Simulation summary

1. tetragonal cesium superoxide: BLYP cell parameter a 4.556 Å, length of lattice vector c 7.491 Å [measured: a = 6.293 Å (tetragonal)]
2. lithium calcium hexafluoroaluminate (LiCAF): PBE0 cell parameter a 5.016 Å, length of lattice vector c 9.687 Å [measured: a = 5, c = 9.65 Å (single crystal)]
3. CdI2-type manganese diiodide: vdW-DF-cx cell parameter a 4.073 Å, length of lattice vector c 6.746 Å [measured: a = 4.16, c = 6.82 Å (CdI2 type)]
4. PbVO3Cl (space group Pnma): r2SCAN cell parameter a 10.195 Å, b lattice parameter 5.273 Å, length of lattice vector c 7.188 Å [measured: a = 10.022, b = 5.288, c = 7.171 Å (single crystal, 153 K, single-crystal X-ray diffraction, on the paper's own axes)]
5. CsYCdSe3 (space group Cmcm): revPBE+D3 cell parameter a 4.208 Å, b lattice parameter 15.935 Å, length of lattice vector c 11.005 Å [measured: a = 4.239, b = 15.819, c = 11.064 Å (153 K, diffraction, on the paper's own axes)]
6. zinc-blende cadmium telluride: revTPSS cell parameter a 6.550 Å [measured: a = 6.48 Å (zincblende, 300 K)]
7. Cs₂CO₃ (caesium carbonate) (space group P2₁/c, no. 14): r2SCAN cell parameter a 6.174 Å, b lattice parameter 10.310 Å, length of lattice vector c 8.211 Å, lattice angle β 96.61 deg
8. FeBr₂ (ferrous bromide) (space group P3̄m1, no. 164): PBE cell parameter a 3.731 Å, length of lattice vector c 7.192 Å [measured: a = 3.776, c = 6.227 Å (293 K, diffraction)]
9. sillenite-type Bi₁₂GeO₂₀: HSEsol cell parameter a 10.074 Å [measured: a = 10.146 Å (cubic, 298 K)]
10. KOH (potassium hydroxide) (space group P2₁/c, no. 14): LDA cell parameter a 5.308 Å, b lattice parameter 3.850 Å, length of lattice vector c 7.657 Å, lattice angle β 111.18 deg [measured: a = 5.947 Å (77 K, neutron powder diffraction, on the paper's own axes)]
11. orthorhombic calcium zirconium oxide (space group Pnma, no. 62): rev-vdW-DF2 cell parameter a 5.776 Å, b lattice parameter 8.015 Å, length of lattice vector c 5.576 Å [measured: a = 4.02 Å (perovskite, pseudocubic cell, on the paper's own axes)]
12. Pb₄B₂O₁₀S (space group P2₁/c, no. 14): PBEsol cell parameter a 6.925 Å, b lattice parameter 15.941 Å, length of lattice vector c 9.542 Å, lattice angle β 109.54 deg